Simulation summary

| crystal | space group | functional | volume [Å³/atom] | observed |
|---|---|---|---|---|
| Pd2LaGe2 | I4/mmm | PET-MAD-S 1.6 (machine-learned potential) | 19.3 | - |
| In2Al2P2AsSb | Pmm2 | LDA | 24.9 | - |
| Cd4SSeTe2 | Pmm2 | LDA | 29.6 | - |
| HfRbKCl6 | F-43m | PBEsol | 27.3 | - |
| KNaSe | F-43m | PBEsol | 31.7 | KNaSe (Pnma): volume 28.00 Å³/atom (diffraction) |
| Mg3Sb2P4 | P-43m | PBE | 26.0 | - |
| Sn8AuPd | C222 | PBEsol | 24.2 | - |
| Nb3TaN4O4 | Cm | MACE-MPA-0+D3(BJ) (machine-learned potential) | 13.9 | - |